{"compound": "AlBe2Zn2LiS6", "space_group": "Pna21", "method": "r2SCAN, without spin-orbit coupling, over all directions", "electron effective mass m* [m0]": 0.57}
{"compound": "Y-Pt-Cu-Au compound YPt3Cu6Au3", "space_group": "Imm2", "system": "(010)-oriented surface", "method": "DFT-r2SCAN", "surface energy γ [J m-2]": 1.42}
{"compound": "Mn4AuB4", "space_group": "Immm", "method": "DFT-PBEsol", "B_0 [GPa]": 237}
{"compound": "Li-Pt-Be compound LiPt2Be", "space_group": "Fm-3m", "method": "DFT-PBEsol", "volume [Å3/atom]": 11.5}
{"compound": "MoTeSe", "space_group": "P-6m2", "method": "r2SCAN+rVV10", "formation energy with respect to competing phases [meV/atom]": 32, "cohesive energy (E_coh) [eV per atom]": 4.23}
{"compound": "niobium tungsten carbide (Nb15WC16)", "space_group": "Im-3m", "method": "DFT-r2SCAN", "ΔH_f [eV per atom]": -0.58}
{"compound": "strontium tin oxide (SrSn2O3)", "space_group": "Pcca", "method": "r2SCAN+rVV10", "net magnetic moment μ [μ_B/atom]": 0.00}
{"compound": "Ga2S3", "space_group": "P63cm", "method": "DFT-HSE06", "calculated direct gap E_g^dir [eV]": 3.55, "experiment": "Ga2S3 (monoclinic, Cc): band gap = 3.05 eV (single crystal, 300 K, thermoreflectance)"}
{"compound": "Bi15AuO8F32", "space_group": "P1", "method": "r2SCAN+rVV10", "volume [Å3/atom]": 13.8}
{"compound": "Be4Li4Sb3As", "space_group": "I-42m", "method": "DFT-HSE06", "calculated energy gap [eV]": 1.71}
{"compound": "Mg4As2Te", "space_group": "R-3m", "method": "DFT-HSE06", "calculated energy gap [eV]": 0.76}
{"compound": "Cu2Au4Al3", "space_group": "Imm2", "method": "DFT-r2SCAN", "calculated energy gap [eV]": 0.00}
{"compound": "Ga6SbIO14F2", "space_group": "C2/m", "method": "optB86b-vdW", "volume [Å3/atom]": 10.7}
{"compound": "Pd20Te7", "space_group": "R-3", "system": "(0001) surface", "method": "DFT-r2SCAN", "surface energy γ [J m-2]": 0.85}
{"compound": "vanadium tungsten oxide (VWO5)", "space_group": "P212121", "system": "element: Li", "method": "r2SCAN+U", "average binding energy of interstitial Li [eV]": 2.18, "average Li insertion potential vs. Li metal [V]": 2.18, "volumetric strain ΔV/V_0 due to filling with Li [%]": 0.6, "energy above competing phases after full Li insertion [meV/atom]": 140}
{"compound": "LiCaY3GeS4", "space_group": "Cm", "system": "(010) surface", "method": "DFT-r2SCAN", "IP [eV]": 3.92}